First-principles data

| Formula | Space group | System | experiment | Method | Remark | Result |
|---|---|---|---|---|---|---|
| L10 ZnPt | P4/mmm | - | - | GGA-PBE | - | D(E) averaged from about 0.2 eV below to about 0.2 eV above EF 0.227 states/eV per atom; average vF 11.22 10⁵ m/s; G_VRH 64.25 GPa; VRH Young's modulus 171.8 GPa; elastic stiffness coefficient c11 293.0 GPa; elastic stiffness coefficient c12 96.16 GPa |
| tetragonal Cu2OSe | P-4m2 | +1.6% biaxial strain in the (001) plane, other dimensions held | - | GGA-PBE | - | D(E) averaged from about 0.2 eV below to about 0.2 eV above EF 0.451 states/eV per atom; average vF 4.606 10⁵ m/s; energy relative to the unstrained structure 3.876 meV/atom; half-trace of the in-plane stress tensor (compression negative) 2.584 GPa |
| trigonal Ge2Al2Se5 | P-3m1 | - | - | rev-vdW-DF2 | - | crystallographic density Dx 4.975 g/cc; mean NN distance 2.654 angstrom; lattice parameter a 3.806 angstrom; cell parameter along the c axis 15.81 angstrom; average of the 3 shortest interatomic distances from the Al site 2.503 angstrom |
| tetragonal ordered Zr0.5Ti0.5O2 | I-4m2 | -3% uniaxial strain along [001] | - | CHGNet 0.3.0 (machine-learned potential) | - | energy relative to the unstrained structure 3.784 meV/atom; axial stress under uniaxial loading (tensile positive) -2.854 GPa |
| Sn3SiO8 | C2/m | on the lattice of Ge3SiO8 | - | GGA-PBE | - | mean NN distance 1.822 angstrom; average of the 6 shortest interatomic distances from the Sn site 1.974 angstrom |
| GeSi3C3Sn | P3m1 | +2% biaxial strain in the (0001) plane, other dimensions held | - | GFN1-xTB (tight binding) | - | D(E) averaged from about 0.4 eV below to about 0.4 eV above EF 0.120 states/eV per atom; energy relative to the unstrained structure 13.24 meV/atom; half-trace of the in-plane stress tensor (compression negative) 7.174 GPa |
| hexagonal In4O4SeS | P-6m2 | +1% biaxial strain in the (0001) plane | - | r²SCAN | - | average volume per atom 16 Å³/atom |
| gamma-TiH | P42/mmc | -2.4% biaxial strain in the (001) plane | - | MACE-MPA-0 (machine-learned potential) | without LO-TO splitting | ω_max(Γ) 1466 cm⁻¹ |
| orthorhombic ZrSi | Cmmm | started as Pmm2 | - | LDA | - | D(E) averaged from about 0.4 eV below to about 0.4 eV above EF 0.508 states/eV per atom |
| cubic MnCs2F6 | Fm-3m | - | - | GGA-PBEsol | - | average volume per atom 20 Å³/atom |
| cubic InFe3 | Pm-3m | on the lattice of Pt3In | - | PW91 | - | net magnetic moment μ 1.9 μB/atom |
| rhombohedral TaAgS3 | R3c | - | - | PBE0@PBE | - | calculated band-gap energy 2.3 eV |
| rock-salt HfN | - | - | shear modulus = 141 GPa (isotropic average), Young's modulus = 420 GPa (ceramic, 298 K, stoichiometric, porosity unknown), C11 = 679 GPa (295 K, neutron scattering), C12 = 119 GPa (295 K, neutron scattering) | r2SCAN+rVV10 | - | D(E) averaged from about 0.2 eV below to about 0.2 eV above EF 0.296 states/eV per atom; average vF 11.14 10⁵ m/s; G_VRH 171.5 GPa; VRH Young's modulus 429.6 GPa; elastic stiffness coefficient c11 634.7 GPa; elastic stiffness coefficient c12 116.3 GPa |
| orthorhombic NiSi | Pmmn | +0.75% biaxial strain in the (001) plane | NiSi (Pnma): highest zone-centre phonon = 398 cm⁻¹ (film, Raman scattering at room temperature) | GGA-PBE | without LO-TO splitting | ω_max(Γ) 402 cm⁻¹ |
| Pb3ZrTi2O9 | Cmmm | at 4 GPa | - | GGA-PBEsol | - | calculated band-gap energy 2.0 eV |
| clinopyroxene MgGeO3 | C2/c | - | MgGeO3 (phase not stated): formation enthalpy = -1208.3 kJ/mol, or -2.5046 eV/atom (298 K) | GGA-PBE | - | formation enthalpy -2.2 eV atom⁻¹ |
| rhombohedral Al2GaInO6 | R3 | +3% uniaxial strain along [11-20], other dimensions held | - | GGA-PBEsol | doubtful | harmonic mean of the directional hole effective masses 1.661 m_0 |
| orthorhombic Ni8PtFe3 | Pmmm | - | - | PET-OMat-S (machine-learned potential) | - | formation enthalpy -0.1 eV atom⁻¹ |
| orthorhombic GeTiO3 | Amm2 | - | - | GGA-PBEsol | doubtful: it includes the strain energy of another functional's geometry | formation enthalpy -2.2 eV atom⁻¹ |
| Sr3GeSe | P3m1 | - | - | MACE-MPA-0 (machine-learned potential) | without LO-TO splitting | ω_max(Γ) 180 cm⁻¹ |
| MoNbTe4 | - | 2D form | - | GGA-PBE | - | E_vac − EF 5.0 eV |
| tetragonal ordered In0.5Al0.5Sb | P-4m2 | - | - | GGA-PBEsol | - | average volume per atom 32 Å³/atom |
| trigonal NiCo2Mo2Si4 | P3m1 | -1.5% biaxial strain in the (0001) plane | - | LAK | - | D(E) averaged from about 0.2 eV below to about 0.2 eV above EF 0.413 states/eV per atom |
| double perovskite WNiSr2O6 | I4/m | - | ordered moment = 1.9 μB (for Ni, give or take 0.2, at 1.5 K, by neutron diffraction, on a powder) | PBE+U | - | maximum spin magnetic moment on a single atom 1.800 Bohr magnetons |